When epsilon-iron monosilicide (-1% uniaxial strain along [001]) is calculated with SevenNet-0 (machine-learned potential), the lowest optical phonon at the zone centre (negative if imaginary) is 115.9 cm⁻¹.

We ran revPBE on CSi9 (space group I-4) and found that its electron effective mass is 0.27 electron masses.

When a sheet of HfSe2 (+1% biaxial strain in its plane) is calculated with DFT (PBE), the ionization energy is 5.65 eV.

When Ga2S3 (digallium trisulfide) (space group R-3c, no. 167) (+2.4% biaxial strain in the (0001) plane) is calculated with DFT (PBE) (remark: without LO-TO splitting), the highest zone-center phonon is 328 cm⁻¹. Measurements on unstrained Ga2S3 (Cc) find a highest zone-centre phonon of 407 cm⁻¹ (powder, Raman scattering).

We ran DFT (LDA) on Au5In3O4 (space group C2/m, no. 12) and found that its computed band gap is 0.00 eV.

We ran HSE06@PBE on SnMgO2 (space group P4mm, no. 99) and found that its computed band gap is 2.84 eV.

When AlGa2As3 (space group Imm2, no. 44) (+1.6% biaxial strain in the (001) plane, other dimensions held) is calculated with DFT (PBEsol), the mean distance to the nearest neighbour is 2.487 Å, the shortest distance from Al to its first shell of neighbours is 2.484 Å and the longest distance from Al to its first shell of neighbours is 2.487 Å.

We ran PBE+D3 on Sn2Li2C3 (space group R3m, no. 160) (+1.6% biaxial strain in the (0001) plane) and found that its density of states within about 0.2 eV of the Fermi level is 0.347 states/eV per atom.

When rock-salt lanthanum monoantimonide (space group Fm-3m, no. 225) is calculated with RPBE (remark: without LO-TO splitting), the highest zone-center phonon is 112 cm⁻¹.

We ran DFT (PBEsol) on ordered Sr0.5Ca0.5RuO3 (space group Amm2, no. 38) and found that its formation energy is -1.90 eV per atom.

When ordered CdSe0.5Te0.5 (space group R3m, no. 160) (-1.5% biaxial strain in the (0001) plane) is calculated with Stillinger-Weber (force field), the energy relative to the unstrained cell is 4.211 meV/atom and the mean in-plane stress, positive in tension is -1.448 GPa.

We ran DFT (LDA) on AlGa2B3P6 (space group Amm2, no. 38) and found that its electron effective mass is 0.21 electron masses.

When B2 CoFe (space group Pm-3m) (at 5 GPa) is calculated with DFT (PBE), the lattice constant a is 2.819 Å, the density is 8.510 g/cm³, the mean distance to the nearest neighbour is 2.441 Å, the shortest distance from Co to its first shell of neighbours is 2.441 Å, the longest distance from Co to its first shell of neighbours is 2.441 Å and the change in volume is -2.370 %. Experiment gives CoFe (wairauite, Pm-3m) at ambient pressure a density of 8.23 g/cm³ (calculated from X-ray cell). Experiment gives CoFe (CsCl type (B2), Pm-3m) at ambient pressure a = 2.855 Å.

We ran DFT (PBEsol) on CoCr2Mn (space group P3m1, no. 156) and found that its formation energy is 0.16 eV per atom.

We ran RPBE on Al4WTi (space group Amm2, no. 38) and found that its density of states within about 0.2 eV of the Fermi level is 0.600 states/eV per atom.

We ran DFT (PBE) on ordered ScAl0.5Ga1.5P3 (space group Cm, no. 8) (at 1.5 GPa) and found that its volume is 18.3 Å³ per atom.

When SrNbO3 (space group P4/mbm) is calculated with LAK, the computed band gap is 0.00 eV.

When GaIn2N3 (space group Cmcm) is calculated with DFT (LDA), the computed smallest direct gap is 0.177 eV.

When V2STe2 (space group P3m1, no. 156) (-3.6% biaxial strain in the (0001) plane) is calculated with optB86b-vdW, the magnetic moment is 0.00 μB per atom.

We ran DFT (PBE) on Pb2MgS2Se (space group Immm, no. 71) (-1.2% biaxial strain in the (001) plane) and found that its lattice constant a is 4.021 Å, its lattice constant b is 5.818 Å, its lattice constant c is 12.61 Å, its density is 6.551 g/cm³, its mean distance to the nearest neighbour is 2.804 Å and its shortest distance from Mg to its first shell of neighbours is 2.679 Å.

When ScBiO2Te (space group I4mm) (-2% biaxial strain in the (110) plane) is calculated with DFT (PBEsol) (remark: without LO-TO splitting), the highest zone-center phonon is 507 cm⁻¹.

We ran DFT (PBE) on TaTiC2 (space group P4/mmm, no. 123) and found that its elastic constant C13 is 113.2 GPa, its elastic constant C33 is 651.2 GPa, its elastic constant C44 is 193.1 GPa, its Poisson's ratio (Hill average) is 0.201, its longitudinal speed of sound in a polycrystal is 7.708 km/s and its transverse speed of sound in a polycrystal is 4.717 km/s.

We ran optB88-vdW on TiMoTa2Si4 (space group Pmm2, no. 25) (remark: doubtful: it includes the strain energy of another functional's geometry) and found that its formation energy is -0.22 eV per atom.

We ran DFT (PBEsol) on Cd3Na2S4 (space group P-43m, no. 215) and found that its computed band gap is 1.35 eV.

When CaSO4 (anhydrous calcium sulfate) (space group F-43m, no. 216) (-2% uniaxial strain along [111]) is calculated with RPBE, the electron effective mass is 0.71 electron masses.

When ordered MgSe0.4Te0.6 (space group C2/m, no. 12) is calculated with DFT (r2SCAN), the mean distance from the Mg site to its 6 nearest neighbours is 2.886 Å.

When AlTaO4 (aluminum orthotantalate) (space group C2/m, no. 12) (-2.4% biaxial strain in the (001) plane) is calculated with DFT (PBE), the electron effective mass is 1.17 electron masses.

We ran GFN1-xTB (tight binding) on GeC (germanium carbide) (space group P63/mmc, no. 194) (remark: doubtful: it relaxed to a cell whose proportions differ from the given one's by over 8%) and found that its volume is 19.2 Å³ per atom.

We ran DFT (PBE) on Re2V3B (space group P4132, no. 213) and found that its largest spin moment on one atom is 0.000 μB.

When ReMoO5 (space group Cc) (-2% biaxial strain in the (100) plane) is calculated with DFT (PBE), the longest distance from Re to its first shell of neighbours is 2.082 Å and the strain normal to the (100) plane is 1.074 %.

We ran hybrid DFT (HSE06) on ordered Sc0.8Al0.2N (space group C2/m, no. 12) and found that its computed band gap is 1.28 eV.

We ran DFT (r2SCAN) on MoPAs (space group Cm, no. 8) (+2.4% uniaxial strain along [100], other dimensions held) and found that its density of states within about 0.2 eV of the Fermi level is 0.281 states/eV per atom, its energy relative to the unstrained cell is 9.390 meV/atom and its uniaxial stress, positive in tension is 7.715 GPa.